First-principles data

| compound | symmetry | system | functional | remark | result | experiment |
|---|---|---|---|---|---|---|
| Al3PAs2 | Imm2 | -1% uniaxial strain along [010] | PBEsol | - | lattice constant a 3.968 Å; lattice constant b 11.78 Å; lattice constant c 5.635 Å; density 3.300 g/cm³; mean distance to the nearest neighbour 2.397 Å; shortest distance from P to its first shell of neighbours 2.366 Å | - |
| rhombohedral Ga2InO6Sc | R3 | +2.4% biaxial strain in the (0001) plane | PBEsol | - | volume 11.1 Å³/atom | - |
| Ti2CGe MAX phase | P63/mmc | - | r²SCAN | - | density of states within about 0.2 eV of the Fermi level 0.392 states/eV per atom | - |
| trigonal C3GeSi2 | P3m1 | - | PBEsol | - | bulk modulus 211 GPa | - |
| C15 Co2Hf | - | +3% uniaxial strain along [001] | PBE | - | volume 13.8 Å³/atom | unstrained Co2Hf (Fd-3m): volume 13.68 Å³/atom (diffraction) |
| triclinic La4LuO12Sc3 | P-1 | -1% uniaxial strain along [001] | PBEsol | - | hole mass (harmonic mean over directions) 1.082 m_e; energy relative to the unstrained cell 0.914 meV/atom; uniaxial stress, positive in tension -2.089 GPa | - |
| SnGe4Si7 | Cm | +2.25% uniaxial strain along [010] | PET-MAD-S 1.6 (machine-learned potential) | - | volume 22.3 Å³/atom | - |
| cubic AlLaO3 | - | -3% uniaxial strain along [001] | PBEsol | - | density 6.735 g/cm³; mean distance to the nearest neighbour 2.018 Å; shortest distance from La to its first shell of neighbours 2.636 Å; longest distance from La to its first shell of neighbours 2.686 Å; mean transverse strain 0.842 % | unstrained AlLaO3 (pseudocubic perovskite, R-3c): density 6.51 g/cm³ (single crystal, 298 K) |
| rhombohedral Ca2ClF3 | R3m | at 6 GPa | PBEsol | doubtful | hole mass (harmonic mean over directions) 1.855 m_e | - |
| Eu5Cl2Br8 | P4/n | - | PBE+U | - | lattice constant a 11.54 Å; lattice constant c 7.117 Å | - |
| delta-NW | P-6m2 | - | rSCAN | - | formation energy -0.20 eV/atom | formation enthalpy -24.5 kJ/mol, or -0.127 eV/atom (δ, WC-type, 298 K) |
| tetragonal ordered AlAs0.5Sb0.5 | P-4m2 | - | PBE+D4 | - | elastic constant C13 46.18 GPa; elastic constant C33 93.98 GPa; elastic constant C44 44.83 GPa | - |
| tetragonal ClNi2P | P-4m2 | +1.6% biaxial strain in the (110) plane | PET-OMat-S (machine-learned potential) | - | volume 15.8 Å³/atom | - |
| monoclinic AuCr2GaO4 | C2/m | -2% biaxial strain in the (001) plane | PBEsol | not the ground state | volume 11.2 Å³/atom | - |
| MoSeTe | - | sheet, -1.2% biaxial strain in its plane | PBEsol | without LO-TO splitting | highest zone-center phonon frequency 330 cm-1 | - |
| monoclinic CSi | Cm | - | PET-OMat-S (machine-learned potential) | - | formation energy 0.34 eV/atom | CSi (cubic, beta, F-43m): formation enthalpy -65.3 kJ/mol (298.15 K) |